Calculated properties

PbIn4Ge3Te4 [Pm, No. 6], (001) plane strained biaxially by +1.5% | PET-OMat-S+D3(BJ) (machine-learned potential) | volume 33.4 Å3/atom
In3AsS3 [Cm] | HSE06 | calculated band gap Eg 1.23 eV
Pb3Cd5S7Te [Cm, No. 8] | MACE-MPA-0 (machine-learned potential) | enthalpy of formation -0.49 eV atom⁻¹
La3Au2Ga2 [C2/m] | r2SCAN | ⟨dNN⟩ (Au site, 3-fold coordination) 2.789 Å
PdO2F2 [P-1, No. 2], +2.4% (100) biaxial strain, out-of-plane dimension fixed | HSE06+D3(BJ) | calculated band gap Eg 2.10 eV
quartz (silicon dioxide) [P3_221, No. 154], +1.5% [0001]/[11-20] shear strain | r2SCAN | calculated minimum direct band gap 6.876 eV [observed: unstrained SiO2 (P42/mnm): optical gap = 8.75 eV (single crystal, 290 K, optical absorption threshold)]
MgB4 [Pnma] | mBJ | calculated minimum direct band gap 0.933 eV
Ta5VPt2 [P-4m2], spins alternating (001) planes | PBEsol | volume 16.4 Å3/atom
Mo2Ni [I4/mcm], +0.8% biaxial strain in the (001) plane | PET-OMAD-S (machine-learned potential) | volume 13.9 Å3/atom
Y4La4Ba [I4/mmm, No. 139] | SevenNet-0 (machine-learned potential) | volume 37.2 Å3/atom
Pt7ScCa2P3 [I-4m2, No. 119] | HSE06 | volume 17.0 Å3/atom
PbAl5Ni6 [Cmmm, No. 65] | r2SCAN+rVV10 | enthalpy of formation -0.43 eV atom⁻¹